First-principles data

CuGaSe2 (P-4m2)
functional: PET-MAD-S 1.6 (machine-learned potential)
average volume per atom: 21.8 Å³/atom
measured: CuGaSe2 (I-42d): volume = 21.76 Å³/atom (293 K, diffraction)

orthorhombic Sr2Si (010) surface (Pnma), t_film = 10.3 Å
functional: DFT (PBEsol)
remark: doubtful: it includes the strain energy of another functional's geometry
surface energy: 0.64 J/m^2